cadmium mercury telluride Cd2Hg3Te5 (space group R3m)
functional: PBEsol0
remark: doubtful: differences from other cells or methods may come from unequal k-meshes, smearings or other settings
calculated direct band gap: 0.682 eV

ZnTe (zinc telluride) (space group P63/mmc), at 6 GPa
functional: DFT-r2SCAN
V/N: 25.8 Å³ per atom
measured: ZnTe (F-43m) at ambient pressure: volume 28.22 Å³/atom (diffraction)

CuBS2 (space group P21), -0.75% uniaxial strain along [001]
functional: mBJ
calculated direct band gap: 1.503 eV
measured: unstrained CuBS2 (I-42d): band gap 3.61 eV (powder, UV-Vis diffuse reflectance)

Ca2Au2AsSb (space group P3m1), +3% biaxial strain in the (0001) plane
functional: DFT-PBEsol
DOS within ~0.2 eV of EF: 0.078 states/eV per atom
E_strained − E_unstrained: 17.78 meV atom⁻¹
mean in-plane stress σ∥ (positive = tensile): 3.920 GPa

Zr3TaC2N2 (space group R-3m), +1% biaxial strain in the (0001) plane
functional: DFT-PBEsol
DOS within ~0.2 eV of EF: 0.297 states/eV per atom
E_strained − E_unstrained: 3.704 meV atom⁻¹
mean in-plane stress σ∥ (positive = tensile): 5.104 GPa

Sn2ZnO2Cl2 (space group C2/m)
functional: TASK
hole conductivity effective mass (directional harmonic mean): 0.962 m0

W2MoSiC4 (space group P3m1), P3m1 order with 20% unlike pairs
functional: DFT-PBEsol
V/N: 12.0 Å³ per atom

orthorhombic inverse perovskite Sr3SiO, +4.5% shear strain between [010] and [001]
functional: PET-OMAD-S (machine-learned potential)
E_strained − E_unstrained: 5.530 meV atom⁻¹
shear component of the stress tensor: 1.553 GPa

Mg-Zn-Al compound Mg2ZnAl (space group P63/mmc)
functional: SevenNet-l3i5 (machine-learned potential)
ΔEf: 0.02 eV atom⁻¹

Sn2H2Cl4 (space group P21/c), at 2 GPa
functional: DFT-HSE06
calculated E_gap: 4.22 eV

Nb-V-Mo compound Nb2V3Mo (space group R-3m), -3% biaxial strain in the (0001) plane
functional: DFT-r2SCAN
V/N: 15.2 Å³ per atom

CsRbCaFeH6 (space group P3m1)
functional: PBEsol+DMFT
largest long-lived d-shell local moment in the paramagnetic state: 0.000 Bohr magnetons
max. instantaneous d moment: 1.254 Bohr magnetons

KAsO3 (space group Immm)
functional: DFT-r2SCAN
effective mass of electrons: 0.58 m0

In2Al2PSb3 (space group P4mm)
functional: DFT-r2SCAN
ΔEf: 0.02 eV atom⁻¹

Ta-Co-Ni compound Ta2Co9Ni (space group P4/mmm)
functional: HISS
remark: doubtful: the cell isn't fully relaxed
V/N: 12.5 Å³ per atom

iron vanadium sulfide FeV2S6 (space group C2/m)
functional: optPBE-vdW
remark: doubtful
DOS within ~0.2 eV of EF: 0.388 states/eV per atom

potassium lanthanum telluride KLaTe4 (space group P4/nbm)
functional: DFT-r2SCAN
incompressibility: 26 GPa

CuAlS2 (space group Pmn21)
functional: HSEsol
remark: doubtful: it includes the strain energy of another functional's geometry
ΔE relative to the I-42d configuration: 108.1 meV atom⁻¹

ZnMg4Se2Te3 (space group C2/m)
functional: DFT-PBEsol
effective mass of electrons: 0.22 m0

TiMo2S2Se4 (space group P3m1)
functional: r²SCAN+D3(BJ)
ΔEf: -0.96 eV atom⁻¹

Cd2Pb4Se3S3 (space group P1)
functional: DFT-r2SCAN
remark: doubtful
effective mass of electrons: 0.24 m0

BaPbAl4S8 (space group P422), +1.5% biaxial strain in the (100) plane
functional: DFT-r2SCAN
calculated direct band gap: 3.550 eV

MgCo2AsP (space group Cm)
functional: PET-OMat-S (machine-learned potential)
S-wave velocity of the polycrystalline material: 2.655 km/s
Debye temperature (elastic): 367.1 K

Sr3WO6 (tristrontium tungstate) (space group C2/m), +2% biaxial strain in the (010) plane
functional: DFT-PBEsol
calculated E_gap: 2.86 eV